First-principles data

* UHTeI (space group R3m, rhombohedral): r2SCAN+rVV10 plasma energy 0.29 eV, RMS Fermi velocity 1.15 ×10⁵ m/s, figure of merit ρ<sub>0λ</sub> 770 ×10⁻¹⁶ Ω m², minimum plasma frequency 0.01 eV, Drude plasma energy (maximum over directions) 0.35 eV, resistivity–mean free path product along the best axis 514 ×10⁻¹⁶ Ω m²
* Ba-Ag-Al compound Ba<sub>2</sub>Ag<sub>2</sub>Al (space group C2/c, monoclinic): DFT-r2SCAN plasma energy 2.38 eV, RMS Fermi velocity 3.32 ×10⁵ m/s, figure of merit ρ<sub>0λ</sub> 30.9 ×10⁻¹⁶ Ω m², minimum plasma frequency 2.17 eV, Drude plasma energy (maximum over directions) 2.63 eV, resistivity–mean free path product along the best axis 26.4 ×10⁻¹⁶ Ω m²
* indium (In) (space group Fmmm, orthorhombic): DFT-r2SCAN plasma energy 9.82 eV, RMS Fermi velocity 15.0 ×10⁵ m/s, figure of merit ρ<sub>0λ</sub> 7.97 ×10⁻¹⁶ Ω m², minimum plasma frequency 9.47 eV, Drude plasma energy (maximum over directions) 10.01 eV, resistivity–mean free path product along the best axis 7.64 ×10⁻¹⁶ Ω m²; vs experimental value: In (I4/mmm): plasma energy = 10.9 eV (unrestricted Drude plus two-Lorentz fit)
* Fe-Ni-Ir compound Fe<sub>4</sub>NiIr<sub>7</sub> (space group P-3m1, trigonal): DFT-r2SCAN plasma energy 5.57 eV, RMS Fermi velocity 4.24 ×10⁵ m/s, figure of merit ρ<sub>0λ</sub> 7.97 ×10⁻¹⁶ Ω m², minimum plasma frequency 2.16 eV, Drude plasma energy (maximum over directions) 6.65 eV, resistivity–mean free path product along the best axis 5.86 ×10⁻¹⁶ Ω m²
* Pd-Cu-Zn compound PdCu<sub>3</sub>Zn<sub>4</sub> (space group P4/mmm, tetragonal): DFT-r2SCAN plasma energy 8.59 eV, RMS Fermi velocity 11.6 ×10⁵ m/s, figure of merit ρ<sub>0λ</sub> 7.87 ×10⁻¹⁶ Ω m², minimum plasma frequency 8.36 eV, Drude plasma energy (maximum over directions) 8.70 eV, resistivity–mean free path product along the best axis 7.65 ×10⁻¹⁶ Ω m²
* Hf-Fe-Rh compound Hf<sub>2</sub>FeRh (space group Fm-3m, cubic): DFT-r2SCAN plasma energy 4.27 eV, RMS Fermi velocity 5.04 ×10⁵ m/s, figure of merit ρ<sub>0λ</sub> 14.2 ×10⁻¹⁶ Ω m²
* Y-Tl compound Y<sub>5</sub>Tl<sub>3</sub> (space group P6<sub>3</sub>/mcm, hexagonal): DFT-r2SCAN plasma energy 1.67 eV, RMS Fermi velocity 1.74 ×10⁵ m/s, figure of merit ρ<sub>0λ</sub> 35.3 ×10⁻¹⁶ Ω m², minimum plasma frequency 1.60 eV, Drude plasma energy (maximum over directions) 1.79 eV, resistivity–mean free path product along the best axis 30.5 ×10⁻¹⁶ Ω m²
* CaPt2In5 (space group Immm): DFT-r2SCAN plasma energy 4.65 eV, RMS Fermi velocity 8.23 ×10⁵ m/s, figure of merit ρ<sub>0λ</sub> 19.8 ×10⁻¹⁶ Ω m², minimum plasma frequency 4.35 eV, Drude plasma energy (maximum over directions) 5.19 eV, resistivity–mean free path product along the best axis 15.3 ×10⁻¹⁶ Ω m²
* Sc-Pd-Sn compound Sc<sub>2</sub>Pd<sub>3</sub>Sn<sub>2</sub> (space group R3m, rhombohedral): DFT-r2SCAN plasma energy 3.64 eV, RMS Fermi velocity 3.81 ×10⁵ m/s, figure of merit ρ<sub>0λ</sub> 15.2 ×10⁻¹⁶ Ω m², minimum plasma frequency 3.43 eV, Drude plasma energy (maximum over directions) 3.74 eV, resistivity–mean free path product along the best axis 14.5 ×10⁻¹⁶ Ω m²
* Ta2Te3 (space group P21/m): r2SCAN+rVV10 plasma energy 1.78 eV, RMS Fermi velocity 3.24 ×10⁵ m/s, figure of merit ρ<sub>0λ</sub> 53.6 ×10⁻¹⁶ Ω m², minimum plasma frequency 1.23 eV, Drude plasma energy (maximum over directions) 2.52 eV, resistivity–mean free path product along the best axis 29.4 ×10⁻¹⁶ Ω m²
* Y-Sc-Ag compound YSc<sub>2</sub>Ag<sub>6</sub> (space group C2/m, monoclinic): DFT-r2SCAN plasma energy 3.10 eV, RMS Fermi velocity 4.01 ×10⁵ m/s, figure of merit ρ<sub>0λ</sub> 22.9 ×10⁻¹⁶ Ω m², minimum plasma frequency 3.06 eV, Drude plasma energy (maximum over directions) 3.14 eV, resistivity–mean free path product along the best axis 22.4 ×10⁻¹⁶ Ω m²
* scandium aluminum oxide (Sc<sub>9</sub>Al<sub>3</sub>O<sub>2</sub>) (space group P-3m1, trigonal): DFT-r2SCAN plasma energy 2.33 eV, RMS Fermi velocity 2.50 ×10⁵ m/s, figure of merit ρ<sub>0λ</sub> 24.2 ×10⁻¹⁶ Ω m², minimum plasma frequency 2.08 eV, Drude plasma energy (maximum over directions) 2.45 eV, resistivity–mean free path product along the best axis 21.5 ×10⁻¹⁶ Ω m²